Simulation summary

PBE0@PBE gives CdZn2O3 (space group Cm) (+1.5% shear strain between [100] and [010]) a computed smallest direct gap of 2.519 eV. GLLB-SC gives K2PtC2 (space group P-3m1) (+2% biaxial strain in the (0001) plane) a computed smallest direct gap of 2.392 eV. DFT-HSE06 predicts that cubic ZrO2 (space group Fm-3m) has a computed smallest direct gap of 5.517 eV. Measurements on ZrO2 (monoclinic, P21/c) find a smallest direct gap of 5.3 eV (electron energy loss spectroscopy). DFT-PBEsol gives Mg3Al2O6 (space group R3m) (+1.6% biaxial strain in the (0001) plane, other dimensions held) a computed smallest direct gap of 3.429 eV. GW (G₀W₀@PBE) gives InGa2AlP4 (space group Amm2) a computed smallest direct gap of 1.994 eV. HSE06@PBE predicts that Ge2N2O (space group Cmc2_1) has a computed smallest direct gap of 4.422 eV. PBE0 gives Sc4InN5 (space group Immm) (+2.4% uniaxial strain along [001], other dimensions held) a computed smallest direct gap of 2.542 eV. HSE06@PBE predicts that Hf3Zr2S10 (space group C2/m) has a computed smallest direct gap of 1.860 eV. HSE06@PBE predicts that Li2TaNbO6 (space group Amm2) (+4.5% biaxial strain in the (100) plane) has a computed smallest direct gap of 5.508 eV. HSE06@PBE predicts that NaInS2 (space group R-3m) (+3% biaxial strain in the (0001) plane, other dimensions held) has a computed smallest direct gap of 2.832 eV. GLLB-SC predicts that SnSi3C4 (space group P3m1) has a computed smallest direct gap of 3.506 eV. HSE06@PBE gives AgNaHI (space group P4mm) a computed smallest direct gap of 2.294 eV. HSE06@PBE gives BaHf2O5 (space group C2/m) (+0.75% uniaxial strain along [010]) a computed smallest direct gap of 5.606 eV. HSE06@PBE predicts that MgZnO2 (space group P3m1) has a computed smallest direct gap of 3.292 eV. When MgZnO2 (alloy, P63mc) is measured, the band gap is 4.5 eV (film). HSE06@PBE predicts that Zn2SSe (space group Cm) (+1% biaxial strain in the (100) plane, other dimensions held) has a computed smallest direct gap of 2.684 eV. DFT-PBE gives LaLuF6 (space group P2/m) (+2.4% uniaxial strain along [010], other dimensions held) a computed smallest direct gap of 6.448 eV. DFT-PBEsol gives YScO3 (space group Imma) a computed smallest direct gap of 3.582 eV. DFT-HSE06 gives a freestanding sheet of HfZrTiSe6 a computed smallest direct gap of 1.395 eV. LAK predicts that KYHf2O6 (space group Amm2) has a computed smallest direct gap of 5.179 eV. LDA (VWN) gives AsF5 (space group I4/m) a computed smallest direct gap of 3.461 eV. DFT-r2SCAN predicts that SnSiO4 (space group Pc) has a computed smallest direct gap of 3.930 eV. HSE06@PBE gives CdZnTe2 (space group P-4m2) a computed smallest direct gap of 1.450 eV. HSE06@PBE predicts that InGaAl2Se6 (space group Cm) has a computed smallest direct gap of 2.197 eV. HSE06@PBE gives LiC (space group I4_1/acd) a computed smallest direct gap of 4.544 eV.